DFT results

Sr2TeCl2 (Ibam); PET-MAD-S 1.6+D3(BJ) (machine-learned potential); volume: 38 Å³ per atom
BaHgSe2 (R-3m); GGA-PBE; volume: 46 Å³ per atom; vs measured: BaHgSe2 (Pmc21): volume = 30.76 Å³/atom (153 K, diffraction)